Calculated properties

crystal & space group & case & measured & theory & remark & result \\
\hline
Mo2SSe2Te & P3m1, No. 156 & - & - & HSE06@PBE & - & computed widest DOS gap near the Fermi level EF 0.960 eV; computed gap between the highest occupied and lowest unoccupied levels 0.960 eV \\
ordered Ge0.2Si0.8 & Cm, No. 8 & substitutional P impurity at the Si site (PSi) (site 6 of 8), 1 out of 24 & Ge0.2Si0.8 (alloy, amorphous): optical gap = 1.62 eV (film, hydrogenated (a-Si1-xGex:H), glow discharge) & PBE & - & computed widest DOS gap near the Fermi level EF 0.633 eV; computed gap between the highest occupied and lowest unoccupied levels 0.000 eV \\
Mg4O7Zn3 & R-3m, No. 166 & substitutional Al impurity at the Zn site (AlZn) (site 2 of 2), 11.1% Al-doped & - & BLYP & - & computed widest DOS gap near the Fermi level EF 2.091 eV; computed gap between the highest occupied and lowest unoccupied levels 0.000 eV \\
S3SeSnTi & P3m1, No. 156 & at a (0001) biaxial strain of +1.6% & - & HSE06 & - & computed widest DOS gap near the Fermi level EF 0.776 eV; computed gap between the highest occupied and lowest unoccupied levels 0.776 eV \\
Al2GaLuO6 & R3, No. 146 & neutral Al on the Ga site (AlGa), 40 atoms/cell & - & PBE & - & computed widest DOS gap near the Fermi level EF 4.057 eV; computed gap between the highest occupied and lowest unoccupied levels 4.057 eV \\
Mg3ZnSe4 & R-3m & Br substituting for Se (next to 3 Mg and 3 Zn), 25% Br & - & PBE+D3(BJ) & - & computed widest DOS gap near the Fermi level EF 0.934 eV; computed gap between the highest occupied and lowest unoccupied levels 0.000 eV \\
ordered Ge0.1Si0.9 & R3m, No. 160 & substitutional Ga impurity at the Ge site (GaGe), 1 out of 4 & - & HSE06 & doubtful & computed widest DOS gap near the Fermi level EF 0.744 eV; net μ_spin per cell 0.000 μB; maximum site-projected spin moment 0.000 μB \\
ordered Ge0.25Si0.75O2 & C2, No. 5 & - & - & HSE06@PBE & - & computed widest DOS gap near the Fermi level EF 6.736 eV; computed gap between the highest occupied and lowest unoccupied levels 6.736 eV \\
Bi3SbSe3Te3 & P1, No. 1 & - & - & r2SCAN+D3(BJ) & - & computed widest DOS gap near the Fermi level EF 0.432 eV; computed gap between the highest occupied and lowest unoccupied levels 0.432 eV \\
GaInS3 & P1, No. 1 & substitutional Pb impurity at the In site (PbIn) (4-fold site), 1 out of 6 & undoped GaInS3 (P61): band gap = 2.73 eV (imaging spectroscopic ellipsometry) & PBE & doubtful: the moment doesn't fit the electron count, so bands are partly filled on this k-mesh & computed widest DOS gap near the Fermi level EF 0.376 eV; computed gap between the highest occupied and lowest unoccupied levels 0.000 eV \\
ScBiAl2O6 & R3 & - & - & PBEsol0 & - & computed widest DOS gap near the Fermi level EF 4.800 eV; computed gap between the highest occupied and lowest unoccupied levels 4.800 eV \\
S2ScTl & P63/mmc, No. 194 & at a (0001) biaxial strain of +1% & unstrained S2ScTl (P63/mmc): band gap = 1.51 eV (optical) & HSE03 & - & computed widest DOS gap near the Fermi level EF 1.236 eV; computed gap between the highest occupied and lowest unoccupied levels 1.236 eV \\
3C-CSi & - & neutral Li interstitial (Li_i), 32 atoms/cell & undoped CSi (3C, F-43m): band gap = 2.2 eV (298 K) & r2SCAN & doubtful: the moment doesn't fit the electron count, so bands are partly filled on this k-mesh & computed widest DOS gap near the Fermi level EF 1.589 eV; computed gap between the highest occupied and lowest unoccupied levels 0.000 eV \\
PtSnTh & F-43m, No. 216 & - & - & r2SCAN & - & computed widest DOS gap near the Fermi level EF 0.866 eV; computed gap between the highest occupied and lowest unoccupied levels 0.866 eV \\
InGaSSe & - & Pb substituting for In in a sheet, 1 in 9 & - & BLYP+D3 & doubtful: the moment doesn't fit the electron count, so bands are partly filled on this k-mesh & computed widest DOS gap near the Fermi level EF 1.003 eV; computed gap between the highest occupied and lowest unoccupied levels 0.000 eV \\
ZrO2 & P42/nmc & neutral Li interstitial, 24-atom cell & undoped ZrO2 (tetragonal, P42/nmc): band gap = 5.8 eV & HSE03 & - & computed widest DOS gap near the Fermi level EF 5.138 eV; computed gap between the highest occupied and lowest unoccupied levels 0.120 eV; maximum site-projected spin moment 0.076 μB \\
ordered LiCl0.5Br0.5 & P3m1, No. 156 & neutral Li monovacancy (VLi) (next to 1 Br and 3 Cl), 36 atoms/cell & - & r2SCAN0 & - & computed widest DOS gap near the Fermi level EF 6.540 eV; computed gap between the highest occupied and lowest unoccupied levels 1.131 eV; maximum site-projected spin moment 0.226 μB \\
Al3PSb2 & Cm, No. 8 & - & - & PBE0 & - & computed widest DOS gap near the Fermi level EF 2.354 eV; computed gap between the highest occupied and lowest unoccupied levels 2.354 eV \\
ordered Mg0.6Zn0.4O & I4/mmm, No. 139 & - & - & SCAN & - & computed widest DOS gap near the Fermi level EF 2.812 eV; computed gap between the highest occupied and lowest unoccupied levels 2.812 eV \\
In2AlP2Sb & Imm2 & - & - & HSE06@PBE & - & computed widest DOS gap near the Fermi level EF 1.006 eV; computed gap between the highest occupied and lowest unoccupied levels 1.006 eV \\
Cd2SeTe3Zn2 & R3m, No. 160 & substitutional S impurity at the Se site (SSe), 1 out of 4 & - & PBE & - & computed widest DOS gap near the Fermi level EF 0.396 eV; computed gap between the highest occupied and lowest unoccupied levels 0.396 eV \\
InN5Sc2Y2 & R3m, No. 160 & - & - & r2SCAN & - & computed widest DOS gap near the Fermi level EF 0.968 eV; computed gap between the highest occupied and lowest unoccupied levels 0.968 eV \\
Al2InN6Sc2Y & P1, No. 1 & substitutional C impurity at the N site (CN) (site 2 of 6), 16.7% C-doped & - & HSE03 & - & computed widest DOS gap near the Fermi level EF 2.111 eV; computed gap between the highest occupied and lowest unoccupied levels 0.000 eV \\
novgorodovaite (CaCH2O3Cl) & - & - & - & r2SCAN & - & computed widest DOS gap near the Fermi level EF 4.018 eV; computed gap between the highest occupied and lowest unoccupied levels 4.018 eV \\